First-principles data

Compound  Symmetry  Case  Method  Average volume per atom [Å³/atom]  experiment
cubic CaZrO₃  -  -  GGA-PBEsol  14  volume 12.99 Å³/atom (diffraction)
Sn₂CSiO₈  C2  (100) biaxial strain, ε = +3%  PET-OMat-S (machine-learned potential)  15  -